{"compound": "NiPtSi2", "space_group": "P21/m, monoclinic", "method": "r²SCAN", "G-modulus [GPa]": 86, "Young modulus [GPa]": 225}
{"compound": "MgCo2Mn2O8", "space_group": "Imm2, orthorhombic", "method": "r2SCAN+U", "E_form [eV atom⁻¹]": -1.79}
{"compound": "petedunnite (CaZnSi2O6)", "space_group": "C2/c, monoclinic", "method": "DD-RSH-CAM with spin-orbit coupling", "calculated Eg^dir − Eg (DD-RSH-CAM) [eV]": 0.23}
{"compound": "LaMn2Si2", "space_group": "I4/mmm", "method": "r²SCAN", "mean atomic volume [Å³ per atom]": 18.5, "lab value": "volume = 18.03 Å³/atom (diffraction)"}